With PBE, we obtain for zinc monoarsenide (ZnAs) in No. 61 a calculated band-gap energy of 0.24 eV. In the lab, ZnAs (Pbca) shows a band gap of 0.9 eV (diffuse reflectance).
With LAK, we obtain for In1 Rb1 S2 in No. 15 (geometry: r2SCAN-rVV10) a calculated band-gap energy of 3.04 eV.